| Formula | Symmetry | System | Functional | Computed lowest direct band-gap energy E_dir [eV] | experimental value |
|---|---|---|---|---|---|
| SnSi3CGe3 | Cm, No. 8 | -1.5% isotropic strain within the (001) plane | HSE06@PBE | 0.596 | - |
| GeZr2TiO8 | P-4m2 | on the lattice of HfZr2TiO8 | DFT (PBE) | 0.984 | - |
| Ge3TiO8 | P-43m | - | DFT (PBEsol) | 1.162 | - |
| cubic KAlO2 | - | - | DFT (PBE) | 2.937 | - |
| HgSe | P3221 | - | PBE0 | 2.640 | HgSe (F-43m): band gap 0.0 eV (zero-gap material) |
| coesite (SiO2) | C2/c | - | HSE06@PBE | 7.686 | SiO2 (P42/mnm): optical gap 8.75 eV (single crystal, 290 K, optical absorption threshold) |
| Zn3S2Se | I-4m2, No. 119 | -1% isotropic strain within the (001) plane | HSE06@PBE | 2.855 | - |
| GeSb2S2Te2 | R3m | - | r²SCAN+rVV10 | 0.826 | - |
| B2NAs | Cmm2 | - | PBE+D3(BJ) | 0.331 | - |
| In5ScN6 | P31m, No. 157 | - | DFT-LDA | 0.780 | - |
| Ca3AsSb | Pm-3m, No. 221 | ε_[110] = -2.4%, uniaxial | PBE0 | 1.584 | - |
| cubic SrZrO3 | Pm-3m, No. 221 | at 6 GPa | GW (G₀W₀@PBE) | 5.296 | - |